crystal & space group & case & functional & remark & result & experiment \\
\hline
C40 VSi2 & P6422 & -3% biaxial strain in the (10-10) plane & r2SCAN & - & average volume per atom 11.9 Å³/atom & unstrained VSi2 (P6422): volume 12.82 Å³/atom (diffraction) \\
cubic CuSO4 & F-43m, cubic & - & PBE+D3(BJ) & - & net spin moment 0.17 μ_B/atom & - \\
hexagonal WSeTe & P-6m2, hexagonal & - & rev-vdW-DF2 & - & ΔE_f -0.27 eV atom⁻¹ & - \\
cubic PbTiO3 & - & relaxed from Pmmm & HSE03 & doubtful: it includes the strain energy of another functional's geometry & energy per atom referenced to the P4mm structure 35.08 meV per atom & - \\
MnCoPd3Cu3 & P-4m2 & - & PBE & doubtful & electronic DOS in a window of about ±0.2 eV centered on the Fermi energy 0.667 states/eV per atom; spin polarization near E_F -53.00 % & - \\
TiMo2NiSi4 & Pm & -3% uniaxial strain along [100] & PBE & - & longest Ni bond length in the first coordination shell 2.588 Å; average Poisson strain 1.141 % & - \\
monoclinic TiNbVSi6 (titanium niobium vanadium silicide) & P2, monoclinic & - & PBE & - & ΔE_f -0.53 eV atom⁻¹ & - \\
hexagonal In2SeS & P-6m2, hexagonal & - & PBE+D3(BJ) & - & length of lattice vector a 3.956 Å; lattice parameter c 16.48 Å; density 5.066 g/cc; ⟨d_NN⟩ 2.598 Å; shortest S–neighbor distance in the first coordination shell 2.553 Å; longest S bond length in the first coordination shell 2.553 Å & - \\
rhombohedral Sr2Hf7O16 (strontium hafnium oxide) & R-3, rhombohedral & (0001) in-plane biaxial strain of -0.75% & PBE & - & length of lattice vector a 6.355 Å; lattice parameter c 26.93 Å; density 8.890 g/cc; ⟨d_NN⟩ 2.114 Å; shortest Hf–neighbor distance in the first coordination shell 2.037 Å; longest Hf bond length in the first coordination shell 2.305 Å & - \\
In5As4Sb & R3m & - & MACE-MPA-0+D3(BJ) (machine-learned potential) & - & bulk modulus B_0 53 GPa & - \\
wurtzite InAs & P63mc & - & PET-OMat-S (machine-learned potential) & - & G_VRH 24.87 GPa; Young's modulus E in the Hill approximation 63.52 GPa; C11 82.45 GPa; C12 35.11 GPa; C13 23.40 GPa; C33 98.26 GPa & InAs (F-43m): shear modulus 29.5 GPa (isotropic average of measured elastic constants), Young's modulus 76 GPa (polycrystal) \\
BiSbSe3 & Cm & - & HSE06+D3(BJ) & doubtful: the step to a band edge, which was taken from another method's bands, may not hold here & calculated minimum vertical band gap 0.644 eV & - \\